| Compound | Space group | System | experimental value | Method | Remark | Result |
|---|---|---|---|---|---|---|
| FeGa2Zr2 | P4/mbm, #127 | - | - | optB88-vdW | doubtful: it includes the strain energy of another functional's geometry | E_f -0.42 eV atom⁻¹ |
| BiCoTa3 | P21/m, #11 | cell parameters taken from Zr3CoBi | - | SG4 | - | DOS within ~0.2 eV of EF 0.820 states/eV per atom |
| Mg4ZnSSe4 | P1 | - | - | HSE | - | theoretical minimum direct energy gap 3.508 eV; orientationally averaged effective hole mass (harmonic average) 0.521 m0 |
| Mn5Ta4V | P4/mmm, #123 | - | - | MACE-MPA-0 (machine-learned potential) | - | E_f -0.28 eV atom⁻¹ |
| C2N2O6S2 | C2/c, #15 | - | - | DFT-LDA | doubtful | average electron effective mass 4.03 m0 |
| CdO7Si2Zr | C2, #5 | uniaxial strain ε = -4.5% along [100] | - | r²SCAN | - | strain-induced change in total energy 16.08 meV/atom; stress along the uniaxial loading direction (positive for tension) -9.020 GPa |
| laitakarite (Bi4Se3) | - | uniaxial strain ε = +1.2% along [11-20] | - | r2SCAN+D3(BJ)-ATM | - | strain-induced change in total energy 0.737 meV/atom; stress along the uniaxial loading direction (positive for tension) 0.619 GPa |
| Ca4Mn3Zn | Pmm2, #25 | - | - | r²SCAN | - | lattice parameter a 4.074 Å; lattice parameter b 4.601 Å; unit-cell edge length c 11.82 Å; ρ_calc 2.926 g/cm^3; nearest-neighbor distance averaged over all atoms 2.951 Å; shortest bond length from Zn to its first coordination sphere 2.666 Å |
| tetragonal O3SrTi | - | - | volume = 11.84 Å³/atom (diffraction) | MACE-MPA-0 (machine-learned potential) | - | volume per atom 12.2 Å3/atom |
| Ba5Mg | Cmmm, #65 | - | - | PET-OMat-S (machine-learned potential) | - | compression modulus 9 GPa |
| As2Br2SeTe | Pm, #6 | - | - | GGA-PBEsol | - | orientationally averaged effective hole mass (harmonic average) 0.873 m0 |
| Mg6TiSe8 | Fm-3m | - | - | r²SCAN | - | volume per atom 21.4 Å3/atom |